Q: What does the study of a defect (r²SCAN, against HSE06's band edges) give for Fe(Sn) in Ti3SnO8 (titanium tin oxide) (space group Immm, No. 71)?
A: The ΔH_f of the defect at E_F = E_VBM + E_g/2 in its most favorable growth limit is 0.30 eV and the defect formation energy E_f (most stable site, E_F at mid-gap, growth conditions favoring the defect) is 0.30 eV.

Q: What does r2SCAN give for MnCuGa (space group Imma)?
A: The V/N is 13.8 Å³ per atom.

As measured, AuCl3Cs (Fm-3m) has a volume of 28.61 Å³/atom (diffraction).
Q: What does r2SCAN give for cubic perovskite AuCl3Cs?
A: The V/N is 27.2 Å³ per atom.

Task: estimate the r2SCAN result for the (221) surface plane of MgPa3O8 (magnesium protactinium oxide) (space group Pm-3m, No. 221).
Answer: E_surf 1.07 J/m^2